{"compound": "KReO4", "space_group": "I41/a", "method": "r²SCAN+rVV10", "mean atomic volume [Å^3/atom]": 16, "lab value": "volume = 16.92 Å³/atom (diffraction)"}
{"compound": "CoFe64Si63", "space_group": "No. 221", "method": "r2SCAN meta-GGA", "mean atomic volume [Å^3/atom]": 10}
{"compound": "MgTeO4", "space_group": "P21/c", "method": "HSEsol", "mean atomic volume [Å^3/atom]": 11}
{"compound": "CaCd15Se32Zn16", "space_group": "No. 119", "method": "HSEsol", "mean atomic volume [Å^3/atom]": 25}